DFT results

Within SCAN, C<sub>2</sub>GePb<sub>3</sub> (No. 156) is found to have a density of states within about 0.4 eV of the Fermi level of 0.344 states/eV per atom. GaN<sub>6</sub>Sc<sub>5</sub> (No. 187) was studied in PET-MAD-S 1.6 (machine-learned potential), where its formation energy equals -1.79 eV per atom. Hf2Ti2CN3 (R-3m) (+3% uniaxial strain along [0001]) was studied in GGA-PBE, where its volume equals 11.1 Å³ per atom. Measurements on LiGaSiO4 (R3) at ambient pressure find a volume of 11.64 Å³/atom (diffraction). Within PET-MAD-S 1.6+D3(BJ) (machine-learned potential), LiGaSiO4 (C2/m) (at 12 GPa) is found to have a volume of 8.6 Å³ per atom. In experiments on BeO (P63mc), the band gap is 10.6 eV. Within HSE06@PBE, rock-salt BeO is found to have a calculated band gap of 10.35 eV. As<sub>5</sub>Nb<sub>3</sub>Ta<sub>2</sub> (No. 12) was studied in LDA, where its density of states within about 0.2 eV of the Fermi level equals 0.620 states/eV per atom. A sheet of InSbTe3 was studied in r²SCAN (remark: doubtful), where its ionization energy equals 5.03 eV. Within r²SCAN, CSi<sub>5</sub>Sn<sub>2</sub> (No. 35) is found to have a volume of 20.4 Å³ per atom. Within B3LYP, Ag<sub>2</sub>Cu<sub>2</sub>OS (No. 35) is found to have a calculated band gap of 2.28 eV. C<sub>2</sub>GeSn<sub>3</sub> (No. 119) was studied in GGA-PBE, where its density of states within about 0.2 eV of the Fermi level equals 0.125 states/eV per atom. Cs<sub>2</sub>S<sub>2</sub>Zn (No. 72) ((001) biaxial strain, ε = +4.5%) was studied in GGA-PBE, where its volume equals 35.6 Å³ per atom. Within r²SCAN, fluorite-type CoSi<sub>2</sub> is found to have a density of states within about 0.2 eV of the Fermi level of 0.322 states/eV per atom and a mean Fermi velocity of 7.920 10⁵ m/s. Within GGA-PBEsol, MgTaNbO6 (P42nm) (+2.25% biaxial strain in the (001) plane, other dimensions held) is found to have a mean distance to the nearest neighbour of 2.000 Å, a shortest distance from Mg to its first shell of neighbours of 2.140 Å and a longest distance from Mg to its first shell of neighbours of 2.146 Å. Within GGA-PBEsol, Cd<sub>2</sub>SeTe (No. 115) is found to have a volume of 30.9 Å³ per atom. Within PET-MAD-S 1.6 (machine-learned potential), Ta2NbCo9 (P-3m1) (+1% biaxial strain in the (10-10) plane) is found to have an energy relative to the unstrained cell of 3.426 meV/atom and a mean in-plane stress, positive in tension of 4.708 GPa. C<sub>2</sub>N<sub>3</sub>Nb<sub>2</sub>W<sub>3</sub> (No. 6) was studied in revPBE, where its density of states within about 0.2 eV of the Fermi level equals 0.179 states/eV per atom. O<sub>6</sub>RuSnSr<sub>2</sub> (No. 87) (+1% biaxial strain parallel to (100), zero out-of-plane strain) was studied in GGA-PBE (remark: not the ground state), where its magnetic moment equals 0.20 μB per atom. Be<sub>3</sub>S<sub>4</sub>Se<sub>2</sub>Zn<sub>3</sub> (No. 8) was studied in GGA-PBEsol, where its calculated smallest direct gap equals 2.710 eV. HfO<sub>4</sub>Zr (No. 59) (uniaxially strained by +3% along [010], zero transverse strain) was studied in HSE06@PBE, where its calculated band gap equals 5.98 eV. As<sub>2</sub>Ge<sub>2</sub>Te<sub>5</sub> (No. 164) (uniaxially strained by +1% along [11-20]) was studied in LDA, where its volume equals 25.8 Å³ per atom. CoFe<sub>3</sub> (No. 166) (uniaxially strained by +1% along [11-20], zero transverse strain) was studied in GGA-PBE (remark: doubtful), where its density of states within about 0.2 eV of the Fermi level equals 1.551 states/eV per atom, its spin polarisation near the Fermi level equals 12.59 % and its energy relative to the unstrained cell equals 0.937 meV/atom. Within GGA-PBEsol, AlInO<sub>3</sub> (No. 161) is found to have a static dielectric constant of 13.4. Al<sub>5</sub>CoCu<sub>3</sub> (No. 10) (P = 4 GPa) was studied in GGA-PBEsol, where its lattice constant a equals 4.903 Å, its lattice constant b equals 3.996 Å, its lattice constant c equals 6.725 Å, its density equals 4.849 g/cm³, its mean distance to the nearest neighbour equals 2.358 Å and its shortest distance from Al to its first shell of neighbours equals 2.310 Å. S<sub>4</sub>SnZr (No. 65) (fixed ZrSnSe<sub>4</sub> cell) was studied in GGA-PBEsol, where its calculated band gap equals 0.00 eV. Within GGA-PBE, PbLaScO4 (I4mm) is found to have a calculated band gap of 2.10 eV. Ag<sub>3</sub>CuIn<sub>8</sub> (No. 21) was studied in GGA-PBE, where its formation energy equals -0.03 eV per atom. Within GGA-PBE, CdMn (No. 221) (remark: not the ground state; without LO-TO splitting) is found to have a highest zone-center phonon of 174 cm⁻¹. Mn<sub>2</sub>O<sub>5</sub>Sr<sub>2</sub> (No. 123) (optimized from a Cmmm geometry) was studied in LDA (remark: not the ground state; doubtful: it includes the strain energy of another functional's geometry), where its energy relative to the Pbam structure equals 7.48 meV/atom. GaIn<sub>3</sub>Te<sub>4</sub> (No. 156) (-3% biaxial strain parallel to (0001), zero out-of-plane strain) was studied in PBE+D3(BJ), where its calculated smallest direct gap equals 0.574 eV. Within PET-OMat-S+D3(BJ) (machine-learned potential), AlGaN<sub>2</sub> (No. 156) (uniaxially strained by +0.5% along [1-100]) is found to have a volume of 11.0 Å³ per atom. Within LDA (VWN), N<sub>2</sub>PbZr (No. 156) is found to have a calculated band gap of 0.81 eV. Within r²SCAN, Fe3Sn (P63/mmc) (spins ferromagnetic) (remark: doubtful: it includes the strain energy of another functional's geometry) is found to have a formation energy of 0.08 eV per atom.